First-principles data

Calculations on orthorhombic Cl2 Li1 Na1 O8 (Amm2) (biaxial ε∥ = +1.2%, (100) plane) with DFT-PBE yield an a-axis lattice constant of 6.949 Å, a b-axis lattice constant of 6.891 Å, a unit cell dimension c of 7.004 Å, a volumetric mass density of 2.266 g/cm3, an average nearest-neighbor distance ⟨dNN⟩ of 1.594 Å and a shortest Li–X distance (X in the first shell) of 2.219 Å.

With rev-vdW-DF2, we obtain for trigonal Mo1 Se1 Te3 W1 (P3m1) an a-axis lattice constant of 3.477 Å, a unit cell dimension c of 13.81 Å, a volumetric mass density of 8.517 g/cm3, an average nearest-neighbor distance ⟨dNN⟩ of 2.675 Å, a shortest Se–X distance (X in the first shell) of 2.569 Å and a d_max from Se to its first coordination shell of 2.569 Å.

Experimentally, Cu2ZnSnSe4 (I-4) at ambient pressure has a = 5.69 Å (polycrystal, X-ray diffraction). Experimentally, Cu2ZnSnSe4 (tetragonal, I-4) at ambient pressure has a density of 5.689 g/cm³. Calculations on kesterite CZTSe (I4̄) (pressure: 1 GPa) with DFT-PBE yield an a-axis lattice constant of 5.736 Å, a unit cell dimension c of 11.46 Å, a volumetric mass density of 5.523 g/cm3, an average nearest-neighbor distance ⟨dNN⟩ of 2.455 Å, a shortest Zn–X distance (X in the first shell) of 2.479 Å and a d_max from Zn to its first coordination shell of 2.479 Å.

Experimentally, unstrained TiH2 (fcc, Fm-3m) has a = 4.461 Å (made under electron beam, 1 Mrad/s, X-ray diffraction) and a density of 3.75 g/cm³. With DFT-r2SCAN, we obtain for delta-TiH2 (Fm-3m) (+2.4% uniaxial strain along [111]) an a-axis lattice constant of 4.408 Å, a volumetric mass density of 3.872 g/cm3, an average nearest-neighbor distance ⟨dNN⟩ of 1.901 Å, a shortest Ti–X distance (X in the first shell) of 1.901 Å, a d_max from Ti to its first coordination shell of 1.931 Å and an average Poisson strain of -1.274 %.

With DFT-PBE, we obtain for rhombohedral Al1 Ga1 P2 (R3m) (-1.5% uniaxial strain parallel to [11̄00]) an a-axis lattice constant of 3.854 Å, a unit cell dimension c of 19.11 Å, a volumetric mass density of 3.182 g/cm3, an average nearest-neighbor distance ⟨dNN⟩ of 2.369 Å, a shortest Al–X distance (X in the first shell) of 2.367 Å and a d_max from Al to its first coordination shell of 2.381 Å.

Calculations on PtNi3Ge4 (Pm) with DFT-PBE yield an a-axis lattice constant of 5.466 Å, a b-axis lattice constant of 3.561 Å, a unit cell dimension c of 5.970 Å, a volumetric mass density of 9.455 g/cm3, an average nearest-neighbor distance ⟨dNN⟩ of 2.393 Å and a lattice parameter β (conventional cell) of 90.15 degrees.

With DFT-PBEsol, we obtain for orthorhombic C1 Si3 (Pmn2₁) an a-axis lattice constant of 3.362 Å, a b-axis lattice constant of 5.777 Å, a unit cell dimension c of 6.051 Å, a volumetric mass density of 2.720 g/cm3 and an average nearest-neighbor distance ⟨dNN⟩ of 1.925 Å.

Calculations on monoclinic Al3 Ga3 N2 P4 (Cm) (biaxial ε∥ = -0.8%, (010) plane) with DFT (LDA) yield an a-axis lattice constant of 13.23 Å, a b-axis lattice constant of 3.625 Å, a unit cell dimension c of 8.549 Å, a volumetric mass density of 3.729 g/cm3, an average nearest-neighbor distance ⟨dNN⟩ of 2.086 Å and a shortest P–X distance (X in the first shell) of 2.241 Å.